Computed values

TiPt₆Zn (space group P4/mmm); r2SCAN meta-GGA; bulk modulus 247 GPa
double perovskite NaLa₂OsO₆; r2SCAN meta-GGA; bulk modulus 116 GPa
RbSc13Ti6S32 (space group P-1); r2SCAN+rVV10; bulk modulus 40 GPa
antiperovskite Ni₃ZnC; r2SCAN meta-GGA; bulk modulus 214 GPa
P₁₅S₂ (space group P1̄); r2SCAN+rVV10; bulk modulus 30 GPa
ZnAl₂As₂Te (space group Pca2₁); r2SCAN meta-GGA; bulk modulus 65 GPa
PdZr₈P₄Se₈ (space group R3m); r2SCAN meta-GGA; bulk modulus 56 GPa
CsBaSiTe₃ (space group C2/m); r2SCAN meta-GGA; bulk modulus 16 GPa
delafossite CuGaO₂ (space group R3̄m); r2SCAN meta-GGA; bulk modulus 175 GPa; vs experiment: bulk modulus = 202 GPa (delafossite, powder)
LaCoGa (space group C2/m); r2SCAN meta-GGA; bulk modulus 60 GPa
Mg₂RhV₃O₈ (space group R3̄m); r2SCAN meta-GGA; bulk modulus 183 GPa
Y₆Mg₂₃ (space group Fm3̄m); r2SCAN meta-GGA; bulk modulus 44 GPa
HfGe₂N₄ (space group P3̄m1); r2SCAN meta-GGA; bulk modulus 100 GPa
GaAl₂Se₃ (space group P3̄1m); r2SCAN+rVV10; bulk modulus 30 GPa
CaHf₂N₃ (space group C2/m); r2SCAN meta-GGA; bulk modulus 215 GPa
ThTcGaH₂ (space group Cmcm); r2SCAN meta-GGA; bulk modulus 117 GPa